First-principles data

Crystal	Symmetry	Case	Functional	Remark	Result	experiment
LiY2Au6	#139	-	r2SCAN	-	current spin polarization (I_maj − I_min)/(I_maj + I_min) 0.00 %; ħω_p (minimum over directions) 4.57 eV; max. eigenvalue of the ωp tensor 4.72 eV; resistivity × mean free path (ρλ) 18.4 10⁻¹⁶ Ω m²; ρλ along the best axis 18.0 10⁻¹⁶ Ω m²; worst-axis ρλ product 19.2 10⁻¹⁶ Ω m²	-
HgZnSe2	Pna21	-	HSE06+D3	-	magnetic moment per atom 0.00 Bohr magnetons per atom	-
LiBaIrF6	#216	-	HSE06	-	calculated direct band gap 4.62 eV	-
GdReCo	#74	-	r2SCAN	-	calculated band gap 0.00 eV	-
Fe8OsAl6Si9	#2	-	r2SCAN	-	mass density 5.93 g/cm³; E_coh per atom 4.80 eV atom⁻¹	-
chromium orthovanadate	#12	-	r2SCAN+U	without LO-TO splitting	ω_max(Γ) 914 1/cm	CrVO4 (Cmcm): highest zone-centre phonon 930 cm⁻¹ (powder, Raman spectroscopy)
LiHf2S4	Fd-3m	(310) surface	r2SCAN+rVV10	-	E_vac − EF 4.22 eV	-
cesium lead trifluoride(12-32) slab	#161	-	r2SCAN+rVV10	-	surface energy per unit area 0.27 J m-2	-